Calculated properties

Measurements on BaTiO3 (P4mm) find a band gap of 3.1 eV (undoped, approximate). With PBE, we obtain for Ti_Ba⁰ (site 1 of 2) in orthorhombic BaTiO3 (barium titanium oxide) in C2221, No. 20 (30-atom cell) (remark: doubtful: the moment doesn't fit the electron count, so bands are partly filled on this k-mesh) a calculated largest energy gap near the Fermi level of 2.039 eV and a calculated E_LUMO − E_HOMO of 0.000 eV.

With HSE06, we obtain for Zr_Ti⁰ (site 1 of 2) in orthorhombic ZrTi3O8 in Cmmm, No. 65 (48-atom cell) a calculated largest energy gap near the Fermi level of 3.671 eV and a calculated E_LUMO − E_HOMO of 3.671 eV.

As measured, Al0.5In0.5N (alloy, wurtzite, P63mc) has an optical gap of 2.56 eV (film, sputtered on sapphire, degenerate n-type 10^20-10^21 cm-3, Burstein-Moss shifted). Calculations on V_In⁰ (site 1 of 3) in monoclinic InAlN2 in Cm, No. 8 (36-atom cell) with PBE+D3(BJ) yield a calculated largest energy gap near the Fermi level of 0.619 eV and a calculated E_LUMO − E_HOMO of 0.140 eV.

Calculations on InGaPAs in R3m (under -0.75% of biaxial strain in the (0001) plane (on the ordered crystal's own axes)) with PBE0@PBE yield a calculated largest energy gap near the Fermi level of 1.424 eV and a calculated E_LUMO − E_HOMO of 1.424 eV.

Calculations on Zn_Al in rhombohedral InAlS3 in R32, No. 155 (1 in 6) with PBE yield a calculated largest energy gap near the Fermi level of 1.509 eV and a calculated E_LUMO − E_HOMO of 0.000 eV.

Calculations on P_O in monoclinic Ge2N2O in Cm, No. 8 (1 in 6) with HSE06@PBE (remark: doubtful) yield a calculated largest energy gap near the Fermi level of 2.083 eV.

When ZnSnO3 (R-3) is measured, the band gap is 3.7 eV (powder, optical absorption). Calculations on ZnSnO3 in R32 with HSE06 yield a calculated largest energy gap near the Fermi level of 2.972 eV and a calculated E_LUMO − E_HOMO of 2.972 eV.

With PBEsol, we obtain for a neutral Cu interstitial in Ga5AlN6 in P3m1 (48-atom cell) a calculated largest energy gap near the Fermi level of 1.910 eV and a calculated E_LUMO − E_HOMO of 0.000 eV.

Calculations on Sn_Si in orthorhombic silicon(IV) sulfide (1 in 16) with HSE06@PBE yield a calculated largest energy gap near the Fermi level of 3.538 eV and a calculated E_LUMO − E_HOMO of 3.538 eV.

Calculations on orthorhombic Cd4Se2STe in Pmm2, No. 25 with PBE yield a calculated largest energy gap near the Fermi level of 0.349 eV and a calculated E_LUMO − E_HOMO of 0.349 eV.

With LDA, we obtain for a neutral Bi vacancy in SnBiSbTe4 in R3m (28-atom cell) a calculated largest energy gap near the Fermi level of 0.355 eV and a calculated E_LUMO − E_HOMO of 0.000 eV.

Calculations on Hg3Al2S6 in R3 with PBEsol yield a calculated largest energy gap near the Fermi level of 1.090 eV and a calculated E_LUMO − E_HOMO of 1.090 eV.

Calculations on Pb_Li (3-fold site) in rhombohedral Li2HfWO6 in R3, No. 146 (1 in 8) with PBE yield a calculated largest energy gap near the Fermi level of 2.100 eV and a calculated E_LUMO − E_HOMO of 0.000 eV.

Calculations on Cr_W (site 2 of 4) in monoclinic W4S4Se3Te in Pm, No. 6 (12.5% Cr) with GFN1-xTB (tight binding) (remark: doubtful: it relaxed to a cell whose proportions differ from the given one's by over 8%) yield a calculated largest energy gap near the Fermi level of 0.499 eV and a calculated E_LUMO − E_HOMO of 0.499 eV.

With PBEsol, we obtain for V_O⁰ (next to 6 Sr) in trigonal BaSr2O3 in P-3m1, No. 164 (24-atom cell) (remark: doubtful: the moment doesn't fit the electron count, so bands are partly filled on this k-mesh) a calculated largest energy gap near the Fermi level of 1.735 eV and a calculated E_LUMO − E_HOMO of 0.000 eV.

With HSE06@PBE, we obtain for V_O⁰ (site 5 of 5) in monoclinic K2SbNbO6 in Pm, No. 6 (30-atom cell) a calculated largest energy gap near the Fermi level of 1.061 eV and a calculated E_LUMO − E_HOMO of 1.061 eV.

Experiment gives AlN (P63mc) a band gap of 6.0 eV (wurtzite, 300 K). With HSE06@PBE, we obtain for wurtzite aluminium nitride a calculated largest energy gap near the Fermi level of 5.392 eV and a calculated E_LUMO − E_HOMO of 5.392 eV.

With PBE, we obtain for orthorhombic ScPb2TaO6 in Amm2, No. 38 a calculated largest energy gap near the Fermi level of 2.852 eV and a calculated E_LUMO − E_HOMO of 2.852 eV.

Calculations on anhydrous sodium sulfate-V with r2SCAN yield a calculated largest energy gap near the Fermi level of 6.015 eV and a calculated E_LUMO − E_HOMO of 6.015 eV.

Calculations on Si_As (site 3 of 3) in trigonal In2PAs in P3m1, No. 156 (8.33% Si) with HSE06 (remark: doubtful) yield a calculated largest energy gap near the Fermi level of 0.502 eV, a net magnetic moment of the simulation cell (spin only) of 0.000 Bohr magnetons and a maximum site-projected spin moment of 0.000 Bohr magnetons.

With HSE06, we obtain for Ga_Se⁰ (site 5 of 6) in a sheet of In5GaSe6 (36-atom cell) a calculated largest energy gap near the Fermi level of 0.737 eV, a net magnetic moment of the simulation cell (spin only) of 1 Bohr magnetons and a maximum site-projected spin moment of 0.173 Bohr magnetons.

Calculations on Hg_Mg (site 4 of 4) in hexagonal MgS (magnesium monosulfide) in P63mc, No. 186 (1 in 24) with PBEsol yield a calculated largest energy gap near the Fermi level of 2.722 eV and a calculated E_LUMO − E_HOMO of 2.722 eV.

With HSE06@PBE, we obtain for Si_Sn⁰ in hexagonal SnSiC2 in P63mc, No. 186 (32-atom cell) a calculated largest energy gap near the Fermi level of 1.951 eV and a calculated E_LUMO − E_HOMO of 1.951 eV.

As measured, undoped InGaZnO4 (phase not stated) has a band gap of 3.4 eV. Calculations on F_O (next to 3 In and 1 Zn) in rhombohedral InGaZnO4 (indium gallium zinc oxide) in R3m, No. 160 (1 in 16) with PBE yield a calculated largest energy gap near the Fermi level of 0.828 eV and a calculated E_LUMO − E_HOMO of 0.000 eV.